Simulation summary

rhombohedral Sr₃As₂O₈ in R3̄m, #166 was studied in r2SCAN, where its volume equals 14.0 Å³ per atom.
orthorhombic Ti₃MoZn₂ in Cmmm, #65 was studied in r2SCAN, where its volume equals 15.5 Å³ per atom.
1T-HfSe₂ (+4.5% uniaxial strain along [1-100]) was studied in r2SCAN+rVV10, where its volume equals 25.9 Å³ per atom.
Within r2SCAN, monoclinic CuNbO₃ in C2/m, #12 is found to have a volume of 13.7 Å³ per atom. As measured, CuNbO3 (C2/m) has a volume of 13.54 Å³/atom (diffraction).
Within rev-vdW-DF2, GeBi2Sb2S7 in P3m1 is found to have a volume of 24.3 Å³ per atom.
Within SevenNet-0 (machine-learned potential), Pb6SSe4Te in P3m1 (-2.4% biaxial strain in the (0001) plane) is found to have a volume of 29.8 Å³ per atom.
monoclinic PdAg₂Sn₄ in C2/m, #12 was studied in r2SCAN, where its volume equals 22.4 Å³ per atom.
rock-salt TaC in Fm-3m (-2.4% biaxial strain in the (111) plane) was studied in rVV10, where its volume equals 11.1 Å³ per atom. Experiment gives unstrained TaC (Fm-3m) a volume of 11.04 Å³/atom (diffraction).